PET-OMAD-S (machine-learned potential) run on Se6SiW6Zn [P-6], at 3 gigapascals finished: volume = 17.5 Å³/atom
DFT (PBE) run on niobium nitride (NbN) [P63mc] finished: energy of formation = -0.99 eV/atom; vs measured: NbN (phase not stated): formation enthalpy -237.7 kJ/mol (298 K)
DFT (PBE) run on FePt2Ni [P4/mmm] finished: density of states within about 0.2 eV of the Fermi level = 0.862 states/eV per atom, spin polarisation near the Fermi level = -54.02 %, largest spin moment on one atom = 3.185 μB
PET-OMAD-S (machine-learned potential) run on C2Hf4N3Ta [R-3m], +1.6% equibiaxial strain in (0001) finished: energy relative to the unstrained cell = 8.329 meV/atom, mean in-plane stress, positive in tension = 7.095 GPa
PET-MAD-S 1.6 (machine-learned potential) run on Sc6InN7 [Immm], -4.5% uniaxial strain along [010], other dimensions held finished: energy relative to the unstrained cell = 33.98 meV/atom, uniaxial stress, positive in tension = -22.97 GPa
DFT (PBE) run on C2SiW [I-42d] (remark: doubtful: it includes the strain energy of another functional's geometry) finished: energy of formation = 0.44 eV/atom
DFT-LDA run on HgLiP [F-43m], +3% equibiaxial strain in (111) finished: lowest optical phonon at the zone centre (negative if imaginary) = 141.4 cm⁻¹
DFT (r2SCAN) run on MoTaTe8W2 [Pmm2] (remark: doubtful: it includes the strain energy of another functional's geometry) finished: energy of formation = -0.21 eV/atom
DFT (PBEsol) run on Ge2BiTaO6 [Amm2] finished: energy of formation = -1.68 eV/atom
EAM (force field) run on MoSi2-type Au2Al [I4/mmm], -3% uniaxial strain along [001] finished: volume = 17.3 Å³/atom
HSEsol run on B4LaO12Sc3 [R32], in the LaFe3B4O12 lattice finished: theoretical band gap = 6.63 eV
rigid-ion Morse (force field) run on GeO16SiZr6 [C2] finished: bulk modulus = 246 GPa
PET-OMat-S (machine-learned potential) run on CrN4TiZr2 [P2/m] finished: volume = 10.7 Å³/atom
HSEsol run on manganese(II) bromide (MnBr2) [C2/m] finished: theoretical band gap = 4.37 eV; vs measured: MnBr2 (P-3m1): band gap 4.4 eV (film, 1 layer, 1.7 K, scanning tunnelling spectroscopy)
PBE+D3(BJ) run on anti-bixbyite magnesium phosphide finished: theoretical band gap = 1.60 eV; vs measured: band gap 1.6 eV (approximate value)
PET-OMat-S+D3(BJ) (machine-learned potential) run on HgSe2Sn [Cm] finished: energy of formation = -0.25 eV/atom
DFT (r2SCAN) run on AgCu2Sb [F-43m] finished: lowest optical phonon at the zone centre (negative if imaginary) = 33.84 cm⁻¹
WC run on K5AuO2I2 [Pbam], at 1 GPa finished: volume = 26.3 Å³/atom; vs measured: K5AuO2I2 (Pbam) at ambient pressure: volume 27.84 Å³/atom (diffraction)
DFT (PBE) run on Co3Ni2Pd [P-3m1] finished: density = 9.413 g/cm³, mean distance to the nearest neighbour = 2.486 Å, lattice constant a = 2.566 Å, lattice constant c = 12.40 Å, mean distance from the Pd site to its 12 nearest neighbours = 2.621 Å
DFT (PBEsol) run on InN4ScY2 [P2/m], -2.4% equibiaxial strain in (001) finished: longest distance from N to its first shell of neighbours = 2.395 Å, strain normal to the (001) plane = 1.291 %
DFT (PBE) run on NbReS8VW [Pmm2] finished: density of states within about 0.4 eV of the Fermi level = 0.505 states/eV per atom
DFT (PBEsol) run on NbO6Rb2Ta [Fm-3m] finished: volume = 13.1 Å³/atom
MACE-MPA-0 (machine-learned potential) run on HfZrC2 [R-3m] finished: volume = 12.9 Å³/atom
MACE-MPA-0 (machine-learned potential) run on AlN4Sc2Y [P4mm] finished: volume = 12.0 Å³/atom